With MS2, we obtain for GaAl2P2As (space group P3m1) a calculated smallest direct gap of 2.143 eV. With PET-OMAD-S (machine-learned potential), we obtain for CuPt-ordered InGaAs2 (space group R3m, No. 160) ((0001)-plane biaxial strain: -1%) a volume of 25.2 Å³/atom. When unstrained FePt3 (Pm-3m) is measured, the volume is 14.42 Å³/atom (diffraction). With SevenNet-l3i5 (machine-learned potential), we obtain for tetragonal FePt3 (space group P4/mmm, No. 123) ((001)-plane biaxial strain: +1%) a volume of 14.9 Å³/atom. Calculations on tetragonal Fe5Pd2PtNi2 (space group P4mm, No. 99) with PET-OMat-S (machine-learned potential) yield a bulk modulus of 148 GPa.